At the MACE-MPA-0+D3(BJ) (machine-learned potential) level, trigonal selenium (uniaxial strain ∥ [112̄0]: +4.5%) shows a min. optical phonon freq. at Γ (imag. as negative) of 80.24 cm-1.

At the PET-MAD-S 1.6 (machine-learned potential) level, MgHf4N5 (space group Immm) shows a G_VRH of 157.2 GPa, a Hill-averaged Young's modulus of 383.9 GPa, a ν_VRH of 0.221, a longitudinal acoustic velocity (polycrystalline average) of 6.101 km/s, a polycrystalline transverse sound velocity of 3.650 km/s and a θD from elastic constants of 534.7 K.

According to M11, C₁₀H₁₀Cl₂CdN₆O₂ (space group P1̄) has a computed bandgap energy of 8.92 eV.

At the r²SCAN level, TiNiCu₂ (space group P4/nmm) shows a cell parameter a of 3.073 Å, a c-axis lattice parameter of 10.52 Å, a D_calc of 7.816 g cm⁻³, an average distance from each atom to its closest neighbor of 2.486 Å and a minimum distance from Ni to any other atom of 2.482 Å.

At the PBEsol+SOC level, GdScSi (space group I4/mmm) (biaxially strained by +3% in the (001) plane) shows a net magnetization of 2.60 μ_B/atom.

At the GGA-PBEsol level, CrPd2 (space group P21/m) (+2.4% biaxial strain in the (001) plane) shows a maximum distance from Pd to its first-shell neighbors of 2.789 Å and an ε⊥ (normal to the (001) plane) of -2.817 %.

According to PET-OMat-S (machine-learned potential), La₄GeP₂Se (space group Cmmm) has an atomic volume of 28.8 Å³ per atom.

Experimentally, CrPt (P4/mmm) has an ordered moment of 2.24 μB (for Cr, neutron diffraction). According to PBEsol+SOC, CrPt (space group Pmma) has a mean density of states in a window of roughly ±0.4 eV centred on EF of 1.110 states/eV per atom, a maximum local spin moment of 2.264 μB and a maximum absolute m_orb over all atomic sites of 0.065 μB.

Experiment gives unstrained SnS (orthorhombic distorted rocksalt) a band gap of 1.1 eV. According to r²SCAN, SnS (tin monosulfide) (space group P2₁/m) (+3% (010) biaxial strain, out-of-plane dimension fixed) has a computed bandgap energy of 0.80 eV.

At the AM05 level, Hf₅C₄O (space group R3̄m) (uniaxial strain ∥ [112̄0]: -3%) shows a mean density of states in a window of roughly ±0.2 eV centred on EF of 0.278 states/eV per atom.

According to HSE, Ba₂MgS₂Br₂ (space group I4/mmm) (biaxially strained by +1.2% in the (001) plane) has a computed minimum direct band gap of 3.886 eV, a strain-induced change in total energy of 2.084 meV/atom and a mean in-plane stress (negative in compression) of 0.982 GPa.

At the r²SCAN level, Zr2Cu3AgSi4 (space group C222) shows a ΔHf of -0.39 eV per atom.